ilmenite-type LiNbO3 (R-3), (11-20)-plane biaxial strain: +2%; HSE06; mean atomic volume 11 Å3/atom [expt.: unstrained LiNbO3 (R-3): volume = 11.26 Å³/atom (diffraction)]
Mg2HgZn2S5 (R3m); HSE06; mean atomic volume 22 Å3/atom
LaGa2Al2 (Fmmm); rev-vdW-DF2; mean atomic volume 20 Å3/atom
MnCo4Ga3 (R-3m), (0001)-plane biaxial strain: -3.6%; HSE06 (remark: doubtful: the run may have ended in a false, metastable or unconverged electronic or spin state); mean atomic volume 13 Å3/atom
Mn3Pb (Fm-3m); MACE-MPA-0 (machine-learned potential) (remark: not the ground state); mean atomic volume 16 Å3/atom
CsBrCl2 (R-3m); PBEsol; mean atomic volume 32 Å3/atom
Au3In (Pmm2); r2SCAN+rVV10+SOC; mean atomic volume 18 Å3/atom [expt.: Au3In (Pmmn): volume = 17.98 Å³/atom (diffraction)]
Ta6SeS (Pm-3); r2SCAN+SOC; mean atomic volume 17 Å3/atom
D022 TiAl3; PBEsol; mean atomic volume 16 Å3/atom
ordered AgGaS1.5Se0.5 (C2); GAM; mean atomic volume 24 Å3/atom
TaCo2B2 (I4/mmm); PBEsol; mean atomic volume 9 Å3/atom
AgAlSe2 (P-4m2), (001)-plane biaxial strain: -0.75%; r2SCAN+SOC; mean atomic volume 24 Å3/atom [expt.: unstrained AgAlSe2 (I-42d): volume = 23.83 Å³/atom (diffraction)]
KNa2VO4 (I-42m), pressure: 7.5 GPa; HSE06; mean atomic volume 13 Å3/atom
SrCaZr2O6 (Imm2); HSE06; mean atomic volume 13 Å3/atom
PtRu3 (Pm-3m); HSE06; mean atomic volume 14 Å3/atom
ZnAlAsS (R3m); PBEsol; mean atomic volume 21 Å3/atom
Cs2KMoI6 (Fm-3m); HSE06; mean atomic volume 47 Å3/atom
ordered Rb0.5K0.5HI2 (I222); PBEsol; mean atomic volume 35 Å3/atom
RhSn2 (Fm-3m); PET-OMAD-S (machine-learned potential); mean atomic volume 21 Å3/atom [expt.: RhSn2 (I4/mcm): volume = 19.25 Å³/atom (diffraction)]
ZnS (P3m1), (0001)-plane biaxial strain: +2.4%; PBEsol; mean atomic volume 20 Å3/atom [expt.: unstrained ZnS (10-layer polytype, P63mc): volume = 19.76 Å³/atom (diffraction)]
CaLaAsTe (R3m); LDA; mean atomic volume 29 Å3/atom
Ti3CuZn2 (P4/mmm); MACE-MPA-0 (machine-learned potential); mean atomic volume 15 Å3/atom
CuZn2Ge (P63/mmc); OFR2; mean atomic volume 15 Å3/atom
InGa2PSb2 (Cm); HSE06; mean atomic volume 28 Å3/atom